First-principles data

r2SCAN+rVV10 gives C₃H₁₁N₆O₃PS₂ [P1̄] a volume of 10 Å³/atom.
r2SCAN predicts that Ti₂Fe₃Sn [P6₃/mmc] has a volume of 15 Å³/atom.
r2SCAN gives Zn2GaV3O11 [P-1] a volume of 12 Å³/atom.
r2SCAN+U gives MgCoSn₂V₃(PO₄)₆ [P1] a volume of 13 Å³/atom.
r2SCAN+rVV10 gives C₁₅H₁₄Cl₂CuN₆O₂ [P1̄] a volume of 11 Å³/atom.
r2SCAN gives MgTi₂In₄ [I4/mmm] a volume of 22 Å³/atom.
r2SCAN+U predicts that Pu(SeO₃)₂ [P2₁/c] has a volume of 15 Å³/atom.
r2SCAN+rVV10 predicts that CsRb3S2 [P-4m2] has a volume of 40 Å³/atom.
r2SCAN predicts that Y₂CdGe₂ [P4/mbm] has a volume of 22 Å³/atom.
r2SCAN gives Ba3B10O17Br2 [C2/c] a volume of 13 Å³/atom. In the lab, it shows a volume of 13.26 Å³/atom (293 K, diffraction).
r2SCAN gives RbNa₂PbF₈ [P2/m] a volume of 17 Å³/atom.
r2SCAN+rVV10 predicts that Y2MnCo [R3m] has a volume of 23 Å³/atom.